Computed values

[r2SCAN0] Cd₄SbAsCl₂ (#82): theoretical smallest direct gap = 2.150 eV
[r2SCAN+D3(BJ)-ATM] ZrS₂Br₂ (#12), -1% (001) biaxial strain: theoretical smallest direct gap = 1.729 eV
[mTASK] Pb3SSeTe (P3m1): theoretical smallest direct gap = 2.211 eV
[evGW0@r2SCAN] YIn₃GaN₅ (#160), in the unit cell of ScIn₃GaN₅: theoretical smallest direct gap = 1.042 eV
[DFT-r2SCAN] BeZn3Te4 (P-43m), +1.5% biaxial strain in the (001) plane: theoretical smallest direct gap = 2.148 eV
[DFT-HSE06] MgZnSSe (P63mc): theoretical smallest direct gap = 3.098 eV
[DFT-HSE06] Cd2Zn3Te5 (I-4m2): theoretical smallest direct gap = 1.851 eV [experiment: Cd0.4Zn0.6Te (alloy, zinc blende, F-43m): optical gap 1.7 eV (film, direct; thermally evaporated, annealed at 400 C in Ar, UV-VIS-NIR spectroscopy)]
[mBEEF] SrCuH3 (Cmc21), at 10 GPa: theoretical smallest direct gap = 1.899 eV
[r2SCAN+D3(BJ)] CuNbO₃ (#12), +0.8% (001) biaxial strain: theoretical smallest direct gap = 1.231 eV [experiment: unstrained CuNbO3 (C2/m): smallest direct gap 2.09 eV (powder, diffuse reflectance)]
[DFT-HSE06] Mg3Hf2TiIr3Ga3 (Imm2), +1.2% biaxial strain in the (001) plane: theoretical smallest direct gap = 1.670 eV
[r2SCAN+rVV10] ScInAl₂N₄ (#115): theoretical smallest direct gap = 2.495 eV
[PBE0] AlIn₃NP₃ (#8), strained +3.6% in shear between [100] and [010]: theoretical smallest direct gap = 1.095 eV, energy relative to the unstrained cell = 2.883 meV/atom, shear stress = 1.213 GPa
[WC] Hg3NBr3 (Pm): theoretical smallest direct gap = 0.464 eV
[DD-r2SCANH] B2CSe (I-42d): theoretical smallest direct gap = 1.720 eV
[HISS] Lu₄C₃ (#220): theoretical smallest direct gap = 1.549 eV, hole mass (harmonic mean over directions) = 0.220 m_e
[HISS] Pb₃Hg₂SSe₄ (#160), in the unit cell of Cd₃Hg₂SSe₄: theoretical smallest direct gap = 1.268 eV